Computed values

strontium chromium oxide (Sr3Cr2O8) in #166 / B3LYP / magnetic moment per atom 0.15 μB/atom; vs expt.: Sr3Cr2O8 (monoclinic, orbitally ordered, C2/c): saturation moment per atom 0.1515 μB (single crystal, in a saturating field, 1.5 K, pulsed high-field magnetisation)